Simulation summary

formula	symmetry	method	clamped-ion permittivity ε∞ computed with the r2SCAN functional	observed
O8 Ti3 Zn2	Cmce	DFT (r2SCAN)	4.95	-
TlGaSe2	C2/c	DFT (r2SCAN)	7.29	-
AlPO4	C2/m	DFT (r2SCAN)	2.13	AlPO4 (P3221): electronic permittivity 2.32 (in the basal plane, optical value quoted from Weber's handbook)
Ba3 Bi2	Pnma	DFT (r2SCAN)	10.07	-